DFT results

orthorhombic ordered Zr0.5Ti1.5Si (space group Fmm2, no. 42) by PET-OMat-S (machine-learned potential) → shear modulus (Hill average) 88.62 GPa, Young's modulus (Hill average) 217.1 GPa, Poisson's ratio (Hill average) 0.225, longitudinal speed of sound in a polycrystal 7.181 km/s, transverse speed of sound in a polycrystal 4.278 km/s, elastic Debye temperature 552.4 K
TaMoC2 (space group P-6m2), +4.5% shear strain between [0001] and [11-20] by DFT (r2SCAN) → mean distance to the nearest neighbour 2.180 Å, shortest distance from Ta to its first shell of neighbours 2.217 Å, longest distance from Ta to its first shell of neighbours 2.330 Å
CdBe4SSe4 (space group R3m) by hybrid DFT (HSE06) → formation energy -0.84 eV/atom
orthorhombic ordered Sn0.5Ge0.5Se0.5Te0.5 (space group Pmmm, no. 47) by DFT (r2SCAN) → volume 27.2 Å³/atom
trigonal IrNaS2 (space group P-3m1, no. 164) by r²SCAN+D3(BJ) → hole mass (harmonic mean over directions) 0.896 m_e
wurtzite CdS (space group P63mc), +0.5% uniaxial strain along [1-100] by Stillinger-Weber (force field) → volume 24.9 Å³/atom; vs expt.: unstrained CdS (P63mc): volume = 25.12 Å³/atom (diffraction)
TiRh (space group P4/mmm), +3% uniaxial strain along [001] by PET-MAD-S 1.6 (machine-learned potential) → volume 14.9 Å³/atom; vs expt.: unstrained TiRh (P4/mmm): volume = 14.60 Å³/atom (diffraction)
tetragonal GaCuCl4 (space group I-4, no. 82) by PET-MAD-S 1.6 (machine-learned potential) (remark: without LO-TO splitting) → highest zone-center phonon frequency 354 cm-1
trigonal CdBe2BaB2O6F2 (space group P-3, no. 147) by hybrid DFT (HSE06) → calculated band gap 6.21 eV
orthorhombic ordered W0.6Mo0.4 (space group Fmmm, no. 69), -1.5% uniaxial strain along [001] by DFT (LDA) (remark: doubtful) → energy relative to the unstrained cell 4.074 meV/atom
GeSiC (space group P-3m1), -2.4% biaxial strain in the (0001) plane by r²SCAN+rVV10 → strain normal to the (0001) plane 0.326 %
monoclinic TiLa4PS2 (space group P2/m, no. 10) by DFT (r2SCAN) → formation energy -1.36 eV/atom
SrLi2Se2 (space group C2/c) by DFT (r2SCAN) → hole mass (harmonic mean over directions) 0.603 m_e
Cs2LiVI6 (space group P-3m1) by WC → density of states within about 0.2 eV of the Fermi level 0.642 states/eV per atom, spin polarisation near the Fermi level 99.99 %, largest spin moment on one atom 2.183 μB
orthorhombic AgCNS (space group Pnnm) by DFT (r2SCAN) → mean electron effective mass 0.81 m_e
rhombohedral GdKTe2 (space group R-3m, no. 166), +1.5% uniaxial strain along [1-100] by hybrid DFT (HSE06) → calculated band gap 1.66 eV
InHgO (space group Cmme) by DFT (PBEsol) → density of states within about 0.2 eV of the Fermi level 0.344 states/eV per atom
orthorhombic Ir3La4Ge (space group Pmm2, no. 25), at 1.5 GPa by DFT (PBEsol) → volume 23.5 Å³/atom
monoclinic Cd3Sn2SeTe4 (space group Cm, no. 8) by DFT (r2SCAN) → formation energy -0.35 eV/atom
La3YIn4 (space group P4/mmm), +4.5% uniaxial strain along [100] by OFR2 → density of states within about 0.2 eV of the Fermi level 0.583 states/eV per atom
PbMg5Se4Te2 (space group P3m1) by PBEsol+D3 → mean electron effective mass 0.89 m_e
rhombohedral Pb2Ca (space group R-3m, no. 166) by PBEsol+D3 → volume 32.1 Å³/atom
hexagonal SnNb2 (space group P6_3/mmc, no. 194) by MACE-MPA-0 (machine-learned potential) → formation energy -0.05 eV/atom
monoclinic ordered Sc0.75In0.25N (space group C2/c, no. 15), +1.5% biaxial strain in the (001) plane by MACE-MPA-0 (machine-learned potential) → volume 12.0 Å³/atom